1. triclinic Ag2 Si1 Sn1 Te4 [P1], +1.5% uniaxial strain along [010]: DFT-PBEsol a-axis lattice constant 6.867 angstrom, b-axis lattice constant 7.138 angstrom, lattice parameter c 9.815 angstrom, volumetric mass density 6.037 g/cm^3, avg. NN distance rNN 2.627 angstrom, shortest Te nearest-neighbour distance 2.478 angstrom
2. tetragonal Ag4 Au1 [I4/mmm]: DFT-PBEsol a-axis lattice constant 2.851 angstrom, lattice parameter c 20.54 angstrom, volumetric mass density 12.50 g/cm^3, avg. NN distance rNN 2.851 angstrom
3. Zr4Ir4FeCoNi2Al4 [I-42m], +4.5% biaxial strain in the (001) plane: DFT-PBEsol a-axis lattice constant 6.442 angstrom, lattice parameter c 11.78 angstrom, volumetric mass density 10.01 g/cm^3, avg. NN distance rNN 2.708 angstrom, shortest Ir nearest-neighbour distance 2.709 angstrom, distance from Ir to its farthest first-shell neighbor 2.719 angstrom
4. cubic Ga1 Mn1 Ni1 Pt1 [F4̄3m], at 8 GPa: DFT-PBEsol a-axis lattice constant 5.875 angstrom, volumetric mass density 12.39 g/cm^3, avg. NN distance rNN 2.544 angstrom, shortest Ni nearest-neighbour distance 2.544 angstrom, distance from Ni to its farthest first-shell neighbor 2.544 angstrom, volumetric strain -3.773 %
5. orthorhombic SbH₃ (stibine) [Ama2]: rev-vdW-DF2 (remark: doubtful) a-axis lattice constant 7.191 angstrom, b-axis lattice constant 7.460 angstrom
6. monoclinic B1 Cu1 S2 [P2₁]: hybrid DFT (HSE06) a-axis lattice constant 3.940 angstrom, b-axis lattice constant 4.794 angstrom, lattice parameter c 6.892 angstrom, volumetric mass density 3.542 g/cm^3, avg. NN distance rNN 1.923 angstrom, β angle of the conventional unit cell 94.04 degrees
7. orthorhombic Ag3 Co5 [Pmm2]: DFT (r2SCAN) a-axis lattice constant 2.636 angstrom, b-axis lattice constant 8.539 angstrom, lattice parameter c 4.822 angstrom, volumetric mass density 9.457 g/cm^3, avg. NN distance rNN 2.525 angstrom
8. triclinic C₁₃H₁₂N₂O₂ [P1̄]: rVV10 a-axis lattice constant 6.448 angstrom, b-axis lattice constant 8.817 angstrom, lattice parameter c 10.62 angstrom, volumetric mass density 1.434 g/cm^3, avg. NN distance rNN 1.159 angstrom, shortest H nearest-neighbour distance 1.088 angstrom [lab value: a = 6.737, b = 9.515, c = 10.495 Å (single crystal, 298 K, single-crystal X-ray diffraction, on the paper's own axes)]
9. hexagonal Bi2 O9 Si3 [P6₃/m]: HSE06+D3 a-axis lattice constant 6.834 angstrom, lattice parameter c 9.512 angstrom, volumetric mass density 5.579 g/cm^3, avg. NN distance rNN 1.690 angstrom
10. K2CaPbI6 [Fm-3m]: hybrid DFT (HSE06) a-axis lattice constant 12.51 angstrom, volumetric mass density 3.685 g/cm^3, avg. NN distance rNN 3.363 angstrom
11. monoclinic C₈H₁₀N₂ [P2₁/c]: r2SCAN+D3(BJ) a-axis lattice constant 6.496 angstrom, lattice parameter c 8.756 angstrom, volumetric mass density 1.297 g/cm^3, avg. NN distance rNN 1.105 angstrom, β angle of the conventional unit cell 116.5 degrees
12. Ba2TlSbO6 [P4/mmm]: DFT (r2SCAN) a-axis lattice constant 4.198 angstrom, lattice parameter c 8.638 angstrom, volumetric mass density 7.601 g/cm^3, avg. NN distance rNN 2.216 angstrom
13. tetragonal In2 S8 Zn5 [I4̄m2]: hybrid DFT (HSE06) a-axis lattice constant 7.730 angstrom, lattice parameter c 11.01 angstrom, volumetric mass density 4.104 g/cm^3, avg. NN distance rNN 2.346 angstrom
14. tetragonal As1 Se1 Sm1 [P4/nmm], -3.6% biaxial strain in the (001) plane: DFT-PBEsol a-axis lattice constant 3.818 angstrom, lattice parameter c 8.885 angstrom, volumetric mass density 7.803 g/cm^3, avg. NN distance rNN 2.784 angstrom, shortest Sm nearest-neighbour distance 2.826 angstrom, distance from Sm to its farthest first-shell neighbor 3.122 angstrom
15. Fe7Pd9 [I4/mmm]: DFT-PBEsol (remark: not the ground state) a-axis lattice constant 7.729 angstrom, lattice parameter c 7.190 angstrom, volumetric mass density 10.43 g/cm^3, avg. NN distance rNN 2.595 angstrom, shortest Pd nearest-neighbour distance 2.575 angstrom, distance from Pd to its farthest first-shell neighbor 2.766 angstrom
16. ScAg3As2O8 [C2/m], +2.4% biaxial strain in the (100) plane: hybrid DFT (HSE06) a-axis lattice constant 8.923 angstrom, b-axis lattice constant 5.923 angstrom, lattice parameter c 7.427 angstrom, volumetric mass density 5.488 g/cm^3, avg. NN distance rNN 1.845 angstrom, shortest Sc nearest-neighbour distance 2.073 angstrom